formula  symmetry  method  remark  result  experiment
pyrite FeS2  Pa-3  r²SCAN+D3  -  bulk modulus 162 GPa  bulk modulus = 147.5 GPa (pyrite)
ZnCr<sub>2</sub>O<sub>4</sub>  Fd-3m  r2SCAN  the highest of several; with HSE06's ε∞  LO phonon at Γ 716 cm⁻¹  -
Ba<sub>2</sub>HgS<sub>5</sub>  Pnma  HSE06  -  formation energy -1.3 eV/atom  -
BiCuOSe  P4/nmm  revPBE+D3  -  bulk modulus 90 GPa  bulk modulus = 83 GPa (powder, synchrotron XRD in diamond anvil cell)